Benchmark for Pr2O2Se (P-3m1)

Lattice constant c: calculated: DFT (PBEsol) 6.928 Å | lab: 7.04 Å (hexagonal); 7.031 Å (hexagonal La2O3 type); 7.055 Å (diffraction)
Density: calculated: DFT (PBE) 6.41 g/cm³; r2SCAN+rVV10 6.54 g/cm³; DFT (PBEsol) 7.106 g/cm³; r2SCAN meta-GGA 6.47 g/cm³ | lab: 6.65 g/cm³ (hexagonal)
Volume: calculated: CHGNet 0.3.0 (machine-learned potential) 20.5 Å³/atom; MACE-MPA-0 (machine-learned potential) 20.35 Å³/atom; SevenNet-l3i5 (machine-learned potential) 20.26 Å³/atom; MS-B86bl 19.48 Å³/atom; DFT (PBE) 20.36 Å³/atom; r2SCAN meta-GGA 20.15 Å³/atom; DFT (PBEsol) 18.36 Å³/atom; r2SCAN+rVV10 19.93 Å³/atom | lab: 19.57 Å³/atom (diffraction); 19.66 Å³/atom (diffraction)
Lattice constant a: calculated: DFT (PBEsol) 3.912 Å | lab: 4.01 Å (hexagonal); 4.011 Å (diffraction)